[GGA-PBEsol] ZrGe2Si3O12 (space group P1): direction-averaged optical dielectric constant = 2.868, isotropically averaged refractive index n(λ → ∞) = 1.693
[r2SCAN meta-GGA] monoclinic Na2Cu2TeO6 (space group C2/m): maximum local spin moment = 0.650 μ_B
[MACE-MPA-0 (machine-learned potential)] tetragonal ordered ZrSi1.5Ge2.5 (space group I-4m2) (remark: doubtful: it relaxed to a cell whose proportions differ from the given one's by over 8%): highest zone-center phonon frequency of the computed cell = 322.6 cm⁻¹
[PW91] monoclinic ordered Cd0.75Zn0.25Se0.5Te0.5 (space group Cm), (010) face, film thickness 6.6 Å: conduction band minimum below the vacuum level = 3.94 eV
[rev-vdW-DF2] graphite (C) (space group P63/mmc), two-dimensional structure, 2-layer: cleaving energy = 0.39 J m⁻²
[HSE06@PBE] trigonal ordered CdSe0.5Te0.5 (space group P3m1), (11-20) face, film thickness 13.3 Å: conduction band minimum below the vacuum level = 4.02 eV
[GGA-PBEsol] YAlO3 (space group Pnma), (100) surface, 8.0 Å film: conduction band minimum below the vacuum level = 2.81 eV
[WC] NiAs-type VP, (10-10) face, film thickness 10.7 Å: electronic density of states near the Fermi level (within about 0.2 eV) = 0.877 states/eV per atom
[GGA-PBE] rhombohedral Sb (space group R-3m), (0001) face, film thickness 14.7 Å: workfunction = 4.20 eV; vs experimental value: Sb (rhombohedral, R-3m): work function 4.6 eV
[rVV10] monoclinic ordered Sn0.5Ge0.5Se0.5Te0.5 (space group Pm): computed width of the largest electronic gap close to E_F = 0.438 eV, computed HOMO-LUMO energy gap ΔE_HL = 0.438 eV
[GGA-PBEsol] tetragonal KAg2AsO4 (space group I-42m), (100) face, film thickness 14.7 Å: conduction band minimum below the vacuum level = 4.81 eV
[GGA-PBE] calcite-type AlBO3, P-for-O substitution (P_O), x_P = 4.17%: total magnetization of the cell = 1 μ_B, maximum local spin moment = 0.359 μ_B
[GGA-PBEsol] trigonal AuAsTe2 (space group P3m1): lattice parameter a = 4.678 Å, cell length c = 6.444 Å, ρ = 7.165 g cm⁻³, mean nearest-neighbour distance = 2.662 Å, smallest interatomic separation = 2.631 Å
[GGA-PBE] GeSb2SeTe3, P-for-Te substitution (P_Te) (next to 3 Ge and 3 Sb) in a sheet, 1/12 substitution (remark: doubtful): workfunction = 4.71 eV
[r2SCAN meta-GGA] Cd2ZnS2Se (space group I-4m2): atomic volume = 24.4 Å^3/atom
[DFT-LDA] orthorhombic NbSn2 (space group Fddd), Sb-for-Sn substitution (Sb_Sn) (site 2 of 2), x_Sb = 12.5%: electronic density of states near the Fermi level (within about 0.4 eV) = 0.495 states/eV per atom
[r2SCAN meta-GGA] tetragonal Al2MnCu (space group P4/mmm), (110) face, film thickness 5.9 Å (remark: doubtful: it includes the strain energy of another functional's geometry): surface energy σ = 1.48 J m⁻²
[GGA-PBEsol] CaCd2P2 (space group P-3m1), (11-20) surface, 8.5 Å film: computed direct band gap = 0.719 eV; vs experimental value: bulk CaCd2P2 (P-3m1): band gap 1.58 eV (powder, photoluminescence)
[GGA-PBEsol] triclinic ordered Sn3Mg0.5Zn0.5O4 (space group P1): Mg–neighbour distance averaged over the 4 closest atoms = 2.004 Å
[PBEsol+D3] rhombohedral ordered Al0.5In0.5GaS3 (space group R3): computed width of the largest electronic gap close to E_F = 1.163 eV, computed HOMO-LUMO energy gap ΔE_HL = 1.163 eV
[PET-OMAD-S (machine-learned potential)] orthorhombic ordered Zr0.5Ti0.5O2 (space group Pmma), (100) face, film thickness 3.9 Å: surface energy σ = 0.72 J m⁻²
[PET-OMat-S (machine-learned potential)] trigonal ordered Sn0.5Ge0.25Si0.25 (space group P3m1): G_VRH = 20.43 GPa, VRH-averaged elastic modulus E = 53.08 GPa, elastic modulus C11 = 66.56 GPa, elastic modulus C12 = 27.76 GPa, elastic modulus C13 = 31.15 GPa, elastic modulus C33 = 87.21 GPa
[PET-OMat-S (machine-learned potential)] monoclinic ordered NiSi0.25Ge0.75 (space group P21/m): bulk modulus B_0 = 140 GPa
[r2SCAN meta-GGA] orthorhombic CoMoSi4 (space group Cmmm): electronic density of states near the Fermi level (within about 0.4 eV) = 0.380 states/eV per atom, near-E_F spin polarization = -14.49 %, maximum local spin moment = 1.480 μ_B
[r2SCAN meta-GGA] orthorhombic HfZrTiN3 (space group Imm2): E_form = -1.89 eV atom⁻¹
[GGA-PBEsol] orthorhombic TiW2 (space group Fmmm), (001) face, film thickness 6.7 Å: electronic density of states near the Fermi level (within about 0.2 eV) = 1.010 states/eV per atom
[PBE+D3] monoclinic BiSbSeTe2 (space group P2/m) (remark: doubtful: it includes the strain energy of another functional's geometry): E_form = -0.24 eV atom⁻¹
[r2SCAN+D3(BJ)] TaNbW2Se6S2 (space group Pm): ρ = 7.885 g cm⁻³, mean nearest-neighbour distance = 2.495 Å, lattice parameter a = 5.797 Å, lattice constant b = 3.342 Å, cell length c = 12.82 Å, conventional-cell β = 90.14 °
[DFT-LDA] MnS (space group Fm-3m) (remark: not the ground state): atomic volume = 14.1 Å^3/atom; vs experimental value: volume 17.82 Å³/atom (diffraction)
[GGA-PBEsol] TaGaAs (space group C2): computed bandgap energy = 0.00 eV
[DFT-LDA] cubic In4N3P (space group P-43m), neutral missing P atom (v_P), supercell of 32 atoms: computed HOMO-LUMO energy gap ΔE_HL = 0.000 eV
[MACE-MPA-0+D3(BJ) (machine-learned potential)] rhombohedral AlInO3 (space group R32), neutral Al-on-In antisite defect (Al_In), vs. pure elements, 40 atoms/cell: formation energy = -3.33 eV